We ran SevenNet-0 (machine-learned potential) on niobium nitride (space group I4₁md) and found that its K_0 is 310 GPa. In the lab, NbN (hexagonal epsilon-NbN, P63/mmc) shows a bulk modulus of 373.3 GPa (ceramic, 300 K, ultrasonic interferometry). When Pd₄SnPbGe₂ (palladium tin lead germanide) (space group Cc) is calculated with PET-OMAD-S (machine-learned potential), the K_0 is 116 GPa. When LuBiV₂O₈ (lutetium bismuth vanadium oxide) (space group I4̄) is calculated with MACE-MPA-0+D3(BJ) (machine-learned potential), the K_0 is 146 GPa. When SrCuFeO₃ (strontium copper iron oxide) (space group Amm2) is calculated with MACE-MPA-0 (machine-learned potential), the K_0 is 83 GPa. When IrPd3 (space group P-3m1) is calculated with PET-OMat-S (machine-learned potential), the K_0 is 195 GPa. We ran MEAM (force field) on Co₂Ni intermetallic (space group P3̄m1) and found that its K_0 is 207 GPa. When Ag₃C₄LiMg₂O₁₂ (space group P1) is calculated with SevenNet-l3i5 (machine-learned potential), the K_0 is 62 GPa. We ran PBE on Al4PAs3 (space group Pmm2) and found that its K_0 is 71 GPa. When Au₂Cu₅ intermetallic (space group C2/m) is calculated with EAM (force field) (remark: doubtful: it relaxed to a cell whose proportions differ from the given one's by over 8%), the K_0 is 196 GPa. We ran r2SCAN on ordered HgTe₀.₂₅S₀.₇₅ (space group P4̄3m) and found that its K_0 is 53 GPa. When B1 aluminum arsenide is calculated with PET-OMat-S (machine-learned potential), the K_0 is 73 GPa. Experimentally, AlAs (cubic, F-43m) has a bulk modulus of 78 GPa. We ran PET-MAD-S 1.6 (machine-learned potential) on Th3ScAs4 (space group Pm-3m) and found that its K_0 is 92 GPa. We ran PET-MAD-S 1.6 (machine-learned potential) on BrLaSe (space group Pnma) and found that its K_0 is 44 GPa. We ran MEAM (force field) on PdNi intermetallic (space group P3̄m1) and found that its K_0 is 186 GPa. We ran MACE-MPA-0 (machine-learned potential) on Al₅As₂InP₄ (space group Cm) and found that its K_0 is 87 GPa. We ran PBEsol+D3(BJ) on CaPb₃I₈ (calcium lead iodide) (space group P3̄m1) and found that its K_0 is 24 GPa. We ran r2SCAN on AlAs₅Ga₅Sb (space group P3m1) and found that its K_0 is 68 GPa. We ran MACE-MPA-0 (machine-learned potential) on TaW₂N₃ (tantalum tungsten nitride) (space group R32) and found that its K_0 is 444 GPa. When Al₃Cu intermetallic (space group Pm3̄m) is calculated with PET-OMat-S (machine-learned potential), the K_0 is 106 GPa. When ZnNiIn4O8 (space group F-43m) is calculated with PET-OMat-S (machine-learned potential), the K_0 is 135 GPa. When ordered InSb₀.₂₅P₀.₇₅ (space group P4̄3m) is calculated with MACE-MPA-0+D3(BJ) (machine-learned potential), the K_0 is 64 GPa. We ran PBE on scandium aluminate (space group R3c) and found that its K_0 is 179 GPa. Experimentally, ScAlO3 (GdFeO3-type perovskite, Pnma) has a bulk modulus of 218 GPa (isothermal, from high-pressure compression). We ran MACE-MPA-0 (machine-learned potential) on NbSi2C3 (space group P3m1) and found that its K_0 is 181 GPa. When CuInSn₂O₆ (copper indium tin oxide) (space group R3) is calculated with MACE-MPA-0 (machine-learned potential), the K_0 is 113 GPa.